Simulation summary

* Fe7IrMnNi5 in P4mm: MACE-MPA-0 (machine-learned potential) (remark: without LO-TO splitting) top zone-centre optical mode 248 cm⁻¹
* Ti2InC MAX phase, at 12 GPa: CHGNet 0.3.0 (machine-learned potential) (remark: without LO-TO splitting) top zone-centre optical mode 520 cm⁻¹
* magnesium gallium oxide in I4/mmm: SevenNet-l3i5 (machine-learned potential) (remark: without LO-TO splitting) top zone-centre optical mode 826 cm⁻¹; vs expt.: MgGa2O4 (alloy, Fd-3m): highest zone-centre phonon 744 cm⁻¹ (Raman)
* hcp copper: PBE (remark: without LO-TO splitting) top zone-centre optical mode 242 cm⁻¹